Computed values

We ran MACE-MPA-0 (machine-learned potential) on Ag4O3 (I41/amd, #141) (using the Cu4O3 cell parameters) (remark: without LO-TO splitting) and found that its highest Γ-point phonon frequency is 842 cm⁻¹.

We ran DD-PBE0 on CsCuSe (P21/m, #11) and found that its theoretical Eg is 3.50 eV.

When Sc4Ga3N7 (R3m) (on the lattice of Sc4In3N7) is calculated with HSE06, the theoretical Eg is 1.76 eV.

When Zr3CdC (Pm-3m) is calculated with LDA, the density of electronic states g(E) within roughly 0.2 eV on either side of the Fermi level is 0.528 states/eV per atom.

When YAu2Al (Fm-3m, #225) is calculated with PBEsol, the min. optical phonon freq. at Γ (imag. as negative) is 65.99 cm⁻¹.

When Ta3Zr2CN4 (P3m1, #156) (using the Ta3Nb2CN4 cell parameters) is calculated with SCAN, the density of electronic states g(E) within roughly 0.2 eV on either side of the Fermi level is 0.465 states/eV per atom.

When RhGaS (Pmn21, #31) is calculated with HSE06, the min. optical phonon freq. at Γ (imag. as negative) is 86.32 cm⁻¹.

When Cs2ThIBr5 (Cm) is calculated with r²SCAN, the highest zone-center phonon frequency of the computed cell is 183.0 cm⁻¹ and the ΔE_mix vs. P-3m1 Cs2ThI6 and P-3m1 Cs2ThBr6 is 4.200 meV atom⁻¹.

When L12 CrPt3 (Pm-3m) (+0.75% biaxial strain in the (110) plane) is calculated with r²SCAN, the atomic volume is 14.9 Å^3/atom. Experiment gives unstrained CrPt3 (Pm-3m) a volume of 14.52 Å³/atom (diffraction).

We ran PBEsol on TaMoGe2Si2 (C2/m, #12) and found that its ρ(300 K) is 16.8 μΩ·cm.

When Cu2Ga2GeO6 (C2/m, #12) (pressure: 9 GPa) is calculated with r²SCAN, the atomic volume is 11.0 Å^3/atom.

When Mg3ZnSe2Te2 (C2, #5) is calculated with r²SCAN, the density ρ is 3.986 g/cc, the mean distance to the closest neighbouring atom is 2.567 Å, the length of lattice vector a is 13.62 Å, the b is 6.138 Å, the unit-cell parameter c is 6.130 Å and the ∠(a, c) of the conventional cell is 116.3 deg.